DFT results

wolframite-type MgWO4 in P2/c by r2SCAN meta-GGA (remark: of the electrons alone, at long wavelengths) → index of refraction (n) 2.02, optical anisotropy Δn 0.215; vs experiment: refractive index 1.988 (at 633 nm, least principal value, prism coupler)
C15 Laves phase TaV2 by PBE+D3 → site-resolved spin magnetic moment of Ta 0.00 μ_B, site-resolved spin magnetic moment of V 0.00 μ_B
B33 HfPt in Cmcm by HSE06 hybrid DFT → ΔEf -1.26 eV per atom; vs experiment: formation enthalpy -226 kJ/mol (experimental value quoted from Gachon et al.)
1T-platinum(IV) sulfide in P-3m1 by HSEsol (remark: without LO-TO splitting) → highest Γ-point phonon frequency 354 cm-1; vs experiment: PtS2 (P-3m1): highest zone-centre phonon 343 cm⁻¹ (film, Raman)
columbite magnesium metaniobate by PBE0 → ε_inf 4.24
indium monoiodide in Cmcm by r2SCAN meta-GGA → cell volume per atom 37.8 Å3/atom; vs experiment: volume 37.35 Å³/atom (diffraction)
B2 caesium bromide by r2SCANh → cell parameter a 4.319 Å; vs experiment: a = 4.286 Å (CsCl type, 298 K)
Ba2SmInSe5 in Cmc2_1 by revPBE+D3 → ΔEf -1.67 eV per atom
B2 RuGa by r2SCAN-L → net magnetization 0.00 μB per atom
BaFeSi4O10 in P4/ncc by r2SCANh → polycrystalline shear modulus G 29.8 GPa, effective isotropic Young modulus Y 80.6 GPa, ν (polycrystalline) 0.353, elastic stiffness coefficient c11 174 GPa, elastic stiffness coefficient c12 98.6 GPa, elastic stiffness coefficient c13 61.4 GPa
V in Im-3m by r2SCAN+D4 → site-resolved spin magnetic moment of V 0.00 μ_B
A15 Nb3Ir by r2SCAN+D4 → net magnetization 0.00 μB per atom
Sc2Co in I4/mcm by DFT (PBE) → cell parameter a 6.299 Å, unit cell dimension c 5.636 Å; vs experiment: a = 6.377, c = 5.618 Å (X-ray diffraction)
melilite-type Sr2CdGe2OS6 by r2SCAN meta-GGA → cell volume per atom 24.3 Å3/atom
tetragonal CeC2 in I4/mmm by r2SCANh → site-resolved spin magnetic moment of Ce 0.93 μ_B; vs experiment: ordered moment 1.74 μB (for Ce, at 5 K, by neutron diffraction, on a powder)
Mg2Cu in Fddd by BLYP → cell parameter a 5.315 Å, length of lattice vector b 9.182 Å, unit cell dimension c 18.381 Å; vs experiment: a = 5.29, c = 18.33 Å (on the paper's own axes)
manganese(II) titanate-I, at the r2SCAN+U geometry by G0W0 from r2SCAN+U → calculated band-gap energy 3.52 eV
BaSm2ZnO5 in Pnma by HSEsol → ΔEf -3.01 eV per atom
dimolybdenum trisulfide in P2_1/m by r2SCAN+rVV10 → cell volume per atom 16.5 Å3/atom; vs experiment: volume 16.48 Å³/atom (diffraction)
NaCeP2Se6 in P2_1/c by r2SCAN+rVV10 → energy of cohesion 3.80 eV per atom
boron nitride in F-43m by revPBE → cell volume per atom 6.0 Å3/atom; vs experiment: volume 5.91 Å³/atom (diffraction)
chalcopyrite ZnGeAs2 in I-42d by rVV10 → elastic stiffness coefficient c33 87.9 GPa, elastic stiffness coefficient c44 45.7 GPa, elastic stiffness coefficient c66 44.7 GPa
Ta5Ge3 in I4/mcm by B3LYP → cell volume per atom 17.0 Å3/atom
green phase BaTm2CuO5 by HSE06 hybrid DFT (remark: 4f levels left out) → calculated band-gap energy 3.78 eV